{"compound": "tetragonal Zn₂SSe", "space_group": "P4̄m2, No. 115", "system": "(001) in-plane biaxial strain of +0.5%", "method": "Stillinger-Weber (force field)", "remark": "without LO-TO splitting", "highest Γ-point phonon frequency [cm-1]": 439}
{"compound": "Au2S", "space_group": "Pn-3m", "system": "at 6 GPa", "method": "DFT (PBEsol)", "remark": "without LO-TO splitting", "highest Γ-point phonon frequency [cm-1]": 450}
{"compound": "tetragonal ZnLaScO₄", "space_group": "I4mm, No. 107", "method": "SevenNet-l3i5+D3(BJ) (machine-learned potential)", "remark": "without LO-TO splitting", "highest Γ-point phonon frequency [cm-1]": 696}
{"compound": "cubic Cr₆GaPb", "space_group": "Pm3̄, No. 200", "method": "PET-OMat-S (machine-learned potential)", "remark": "without LO-TO splitting", "highest Γ-point phonon frequency [cm-1]": 282}
{"compound": "HfZrTi2S8", "space_group": "P422", "method": "MACE-MPA-0 (machine-learned potential)", "remark": "without LO-TO splitting", "highest Γ-point phonon frequency [cm-1]": 332}
{"compound": "rutile-type palladium(II) fluoride", "method": "r2SCAN meta-GGA", "remark": "without LO-TO splitting", "highest Γ-point phonon frequency [cm-1]": 423}
{"compound": "orthorhombic boron thiophosphate (BPS₄)", "space_group": "I222, No. 23", "system": "(001) in-plane biaxial strain of +3.6%", "method": "PBEsol+D3", "remark": "without LO-TO splitting", "highest Γ-point phonon frequency [cm-1]": 717}
{"compound": "orthorhombic InAlN₂", "space_group": "Pmn2₁, No. 31", "system": "lattice fixed to that of GaAlN₂", "method": "DFT (PBEsol)", "remark": "without LO-TO splitting", "highest Γ-point phonon frequency [cm-1]": 899}
{"compound": "tetragonal HfZr₂SiO₈", "space_group": "I4̄2m, No. 121", "method": "PET-OMat-S (machine-learned potential)", "remark": "without LO-TO splitting", "highest Γ-point phonon frequency [cm-1]": 816}
{"compound": "orthorhombic RuNi₃Si₈", "space_group": "Cmmm, No. 65", "method": "GFN1-xTB (tight binding)", "remark": "without LO-TO splitting", "highest Γ-point phonon frequency [cm-1]": 306}
{"compound": "2H-CuGaO2", "space_group": "P63/mmc", "system": "-1.5% biaxial strain in the (0001) plane", "method": "DFT (PBE)", "remark": "without LO-TO splitting", "highest Γ-point phonon frequency [cm-1]": 723, "expt.": "unstrained CuGaO2 (rhombohedral delafossite, R-3m): highest zone-centre phonon 729 cm⁻¹ (Raman spectroscopy)"}
{"compound": "AlIn3As4", "space_group": "P-43m", "method": "DFT (PBEsol)", "remark": "without LO-TO splitting", "highest Γ-point phonon frequency [cm-1]": 328}
{"compound": "trigonal Y₃C₂Br", "space_group": "P3̄m1, No. 164", "system": "(0001) in-plane biaxial strain of +0.75%", "method": "PET-OMat-S (machine-learned potential)", "remark": "without LO-TO splitting", "highest Γ-point phonon frequency [cm-1]": 509}
{"compound": "trigonal CdHgTe₂", "space_group": "P3m1, No. 156", "system": "at p = 4 GPa", "method": "DFT-LDA", "remark": "without LO-TO splitting", "highest Γ-point phonon frequency [cm-1]": 172}
{"compound": "trigonal Al₄Te₂SeS", "space_group": "P3m1, No. 156", "method": "PET-OMat-S+D3(BJ) (machine-learned potential)", "remark": "without LO-TO splitting", "highest Γ-point phonon frequency [cm-1]": 441}
{"compound": "hexagonal ZrMo₂N₃", "space_group": "P6₃22, No. 182", "method": "PET-OMat-S (machine-learned potential)", "remark": "without LO-TO splitting", "highest Γ-point phonon frequency [cm-1]": 547}
{"compound": "hexagonal InAlO₃", "space_group": "P6₃/mmc, No. 194", "system": "(101̄0)-plane biaxial strain: +2%, cell clamped out of plane", "method": "PET-OMAD-S (machine-learned potential)", "remark": "without LO-TO splitting", "highest Γ-point phonon frequency [cm-1]": 694}
{"compound": "trigonal Cd₂STe", "space_group": "P3m1, No. 156", "method": "PET-OMat-S (machine-learned potential)", "remark": "without LO-TO splitting", "highest Γ-point phonon frequency [cm-1]": 240}
{"compound": "trigonal Ge₃Si", "space_group": "P3m1, No. 156", "system": "uniaxial [0001] strain of -1.5%, laterally clamped", "method": "Tersoff (force field)", "remark": "without LO-TO splitting", "highest Γ-point phonon frequency [cm-1]": 440}
{"compound": "rock-salt titanium monoboride", "method": "PW91", "remark": "without LO-TO splitting", "highest Γ-point phonon frequency [cm-1]": 512}
{"compound": "InGaAl2S6", "space_group": "R3", "method": "MACE-MPA-0 (machine-learned potential)", "remark": "without LO-TO splitting", "highest Γ-point phonon frequency [cm-1]": 345}
{"compound": "wurtzite cadmium telluride", "space_group": "P6₃mc, No. 186", "system": "+1% strain applied along the [11̄00] axis", "method": "Stillinger-Weber (force field)", "remark": "without LO-TO splitting", "highest Γ-point phonon frequency [cm-1]": 169, "expt.": "unstrained CdTe (F-43m): highest zone-centre phonon 141 cm⁻¹ (Raman scattering)"}
{"compound": "hexagonal Cr₃Mn₃Bi₂", "space_group": "P6̄m2, No. 187", "method": "MACE-MPA-0 (machine-learned potential)", "remark": "without LO-TO splitting", "highest Γ-point phonon frequency [cm-1]": 195}
{"compound": "rhombohedral ScAlN₂", "space_group": "R3̄m, No. 166", "system": "uniaxial [112̄0] strain of +3%, laterally clamped", "method": "PET-OMat-S (machine-learned potential)", "remark": "without LO-TO splitting", "highest Γ-point phonon frequency [cm-1]": 645}
{"compound": "rock-salt SiC", "space_group": "Fm-3m", "method": "DFT (PBEsol)", "remark": "without LO-TO splitting", "highest Γ-point phonon frequency [cm-1]": 444, "expt.": "SiC (3-layer polytype, F-43m): highest zone-centre phonon 795 cm⁻¹ (Raman)"}
{"compound": "trigonal Sn₂GeSi", "space_group": "P3m1, No. 156", "method": "DFT (PBE)", "remark": "without LO-TO splitting", "highest Γ-point phonon frequency [cm-1]": 326}
{"compound": "cubic MgZnSc₄O₈", "space_group": "F4̄3m, No. 216", "method": "SevenNet-0 (machine-learned potential)", "remark": "without LO-TO splitting", "highest Γ-point phonon frequency [cm-1]": 596}
{"compound": "hexagonal KLiTe₂", "space_group": "P6₃/mmc, No. 194", "system": "at p = 3 GPa", "method": "DFT (PBEsol)", "remark": "without LO-TO splitting", "highest Γ-point phonon frequency [cm-1]": 219}
{"compound": "GaSbSe₂Te", "system": "two-dimensional crystal, in-plane strain: +1.5%, biaxial", "method": "DFT (PBE)", "remark": "without LO-TO splitting", "highest Γ-point phonon frequency [cm-1]": 203}
{"compound": "trigonal Mg₂ZnO₃", "space_group": "P3̄m1, No. 164", "system": "+1% strain applied along the [0001] axis", "method": "DFT (PBE)", "remark": "without LO-TO splitting", "highest Γ-point phonon frequency [cm-1]": 597}
{"compound": "hexagonal Ir₅Ni", "space_group": "P6̄m2, No. 187", "method": "PET-OMat-S (machine-learned potential)", "remark": "without LO-TO splitting", "highest Γ-point phonon frequency [cm-1]": 244}
{"compound": "cubic manganese aluminum (MnAl)", "space_group": "Pm3̄m, No. 221", "method": "PET-OMat-S (machine-learned potential)", "remark": "without LO-TO splitting", "highest Γ-point phonon frequency [cm-1]": 342}